DFT results

When Au₄CuIn₇ (No. 215) is calculated with PBEsol, the atomic volume is 22.3 Å3/atom.
When BiKTe₂ (No. 166) is calculated with r2SCAN, the atomic volume is 37.2 Å3/atom.
When Pd₂PtSi₂ (No. 127) is calculated with r2SCAN, the atomic volume is 14.3 Å3/atom.
We ran PBEsol on Cr₄Ru (No. 87) ((001)-plane biaxial strain: -1%) and found that its atomic volume is 11.5 Å3/atom.
We ran PBEsol on As₂B₃InN₂ (No. 38) and found that its atomic volume is 14.8 Å3/atom.
When TaNi4Ga (F-43m) is calculated with r2SCAN, the atomic volume is 12.1 Å3/atom.
When LaNaSSe₂Sr (No. 63) is calculated with r2SCAN, the atomic volume is 27.6 Å3/atom.
We ran rigid-ion Morse (force field) on Mg₃O₈Si₂Zn (No. 8) (+2% uniaxial strain parallel to [001]) and found that its atomic volume is 9.2 Å3/atom.
We ran LDA on AsBaO₆Rh (No. 149) (remark: doubtful: the cell isn't fully relaxed) and found that its atomic volume is 13.8 Å3/atom.
When Cd₃Mg₂O₆Zn (No. 5) is calculated with r²SCAN+D3(BJ), the atomic volume is 16.8 Å3/atom.
We ran Stillinger-Weber (force field) on CdZn5STe5 (Cm) and found that its atomic volume is 27.7 Å3/atom.
When AuNPdSr₂ (No. 123) is calculated with HSE06, the atomic volume is 22.6 Å3/atom.
We ran MACE-MPA-0 (machine-learned potential) on Ba₂N₂Ru (No. 139) and found that its atomic volume is 23.6 Å3/atom.
When Heusler TiCu2In (Fm-3m) is calculated with SCAN, the atomic volume is 14.7 Å3/atom. In the lab, it shows a volume of 15.05 Å³/atom (diffraction).
We ran r2SCAN on CdO₃Sn (No. 11) and found that its atomic volume is 15.0 Å3/atom.
When BiGe₂InTe₅ (No. 8) is calculated with HSE06, the atomic volume is 32.9 Å3/atom.
We ran SevenNet-l3i5 (machine-learned potential) on AlIn₃N₅Sc (No. 160) and found that its atomic volume is 14.7 Å3/atom.
When InKO₂ (No. 33) is calculated with r2SCAN, the atomic volume is 17.7 Å3/atom.
When PbGeSi8 (R3m) is calculated with GFN1-xTB (tight binding), the atomic volume is 23.9 Å3/atom.
We ran PET-OMat-S (machine-learned potential) on ZrSn3S7Se (R3m) and found that its atomic volume is 24.8 Å3/atom.
When AuCa₂O₆Y (No. 225) is calculated with optPBE-vdW, the atomic volume is 14.1 Å3/atom.
When CoPt (No. 129) is calculated with r2SCAN, the atomic volume is 13.2 Å3/atom. In the lab, CoPt (P4/mmm) shows a volume of 13.34 Å³/atom (diffraction).
We ran PET-OMat-S (machine-learned potential) on Ni₄SnY (No. 65) and found that its atomic volume is 15.2 Å3/atom.
When trigonal BaSi2 (P-3m1) (at 4 GPa) is calculated with LDA, the atomic volume is 22.6 Å3/atom. Experimentally, BaSi2 (P-3m1) at ambient pressure has a volume of 25.20 Å³/atom (diffraction).
We ran PBEsol on AsGa₄N₂P (No. 160) and found that its atomic volume is 16.1 Å3/atom.
When Mg₄NbS₅ (No. 87) is calculated with HSE06, the atomic volume is 17.1 Å3/atom.
When ordered Hf₀.₅Zr₀.₅O₂ (No. 7) is calculated with r2SCAN, the atomic volume is 11.7 Å3/atom.
When orthorhombic LaO₃Sc is calculated with r2SCAN, the atomic volume is 13.3 Å3/atom. Measurements on it find a volume of 13.31 Å³/atom (diffraction).
We ran vdW-DF-C09 on Al₂SeTe₃Zn (No. 1) and found that its atomic volume is 28.8 Å3/atom.
We ran PET-OMat-S (machine-learned potential) on rock-salt AlSb (Fm-3m) and found that its atomic volume is 23.8 Å3/atom. When AlSb (F-43m) is measured, the volume is 28.86 Å³/atom (diffraction).
We ran PET-OMAD-S (machine-learned potential) on AuSbSn (P4/nmm) (remark: doubtful: it relaxed to a cell whose proportions differ from the given one's by over 8%) and found that its atomic volume is 23.8 Å3/atom.
When CuMo₂Ti₃ (No. 123) is calculated with PET-OMat-S (machine-learned potential), the atomic volume is 15.5 Å3/atom.